When Er₂Ir₂Si₃Ti (space group #63) is calculated with r2SCAN (remark: 4f moments left out; the magnetic order is undecided), the net magnetic moment μ is 0.0 μ_B/atom. We ran r2SCAN+D4 on BrCl₆IP₂ (space group #8) and found that its net magnetic moment μ is 0.0 μ_B/atom. When FeMnPt₂ (space group #47) is calculated with PBE, the net magnetic moment μ is 0.0 μ_B/atom. When MoO₃Sc (space group #161) is calculated with r2SCAN+U, the net magnetic moment μ is 0.0 μ_B/atom. We ran HSE06 on Al₅Hf₃N₃O₉ (space group #199) and found that its net magnetic moment μ is 0.0 μ_B/atom. We ran PBE on F₆TiZr (space group #225) and found that its net magnetic moment μ is 0.2 μ_B/atom. We ran r2SCAN+U on CdNiO₆Te (space group #163) and found that its net magnetic moment μ is 0.0 μ_B/atom. We ran PBE on Al₂NdPtSi (space group #107) (remark: 4f moments left out) and found that its net magnetic moment μ is 0.0 μ_B/atom. When Ca₂Mn₂Ni₃O₁₂ (space group #12) is calculated with r2SCAN+U, the net magnetic moment μ is 0.0 μ_B/atom. When B₂Rh₅Sc₃ (space group #127) is calculated with r2SCAN, the net magnetic moment μ is 0.0 μ_B/atom. When MgN₅NbTi₂ (space group #8) is calculated with r2SCAN, the net magnetic moment μ is 0.0 μ_B/atom. We ran r2SCAN on B₂LiO₆Sb (space group #167) and found that its net magnetic moment μ is 0.0 μ_B/atom. We ran rev-vdW-DF2 on mercury(II) chloride (space group #164) and found that its net magnetic moment μ is 0.0 μ_B/atom. We ran r2SCAN on UTi6P (space group Pm-3) and found that its net magnetic moment μ is 0.0 μ_B/atom. When Ta4FeP (space group P4/mcc) is calculated with r2SCAN (remark: the magnetic order is undecided), the net magnetic moment μ is 0.0 μ_B/atom. When K₂Mn₂O₇Zn (space group #113) is calculated with r2SCAN+U, the net magnetic moment μ is 0.0 μ_B/atom. When Cl₆Li₃Mo (space group #160) is calculated with r2SCAN+D4, the net magnetic moment μ is 0.0 μ_B/atom. We ran r2SCAN on Ni8Zn5Sn3 (space group Pm-3m) and found that its net magnetic moment μ is 0.0 μ_B/atom. We ran r2SCAN on bismuth manganite (space group #15) and found that its net magnetic moment μ is 0.8 μ_B/atom. Measurements on it find a saturation moment per atom of 0.784 μB (monoclinic distorted perovskite, magnetization). When neptunium tetrafluoride (space group #12) is calculated with r2SCAN, the net magnetic moment μ is 0.0 μ_B/atom. We ran r2SCAN on BaCuLaO₅Tl (space group #129) and found that its net magnetic moment μ is 0.0 μ_B/atom. When Cl₁₄H₂NaTi₆ (space group #164) is calculated with r2SCAN+rVV10 (remark: the magnetic order is undecided), the net magnetic moment μ is 0.1 μ_B/atom. We ran r2SCAN+rVV10 on BaPbRa (space group #62) and found that its net magnetic moment μ is 0.0 μ_B/atom. We ran r2SCAN+D4 on PN3S2Cl4 (space group P1) and found that its net magnetic moment μ is 0.0 μ_B/atom.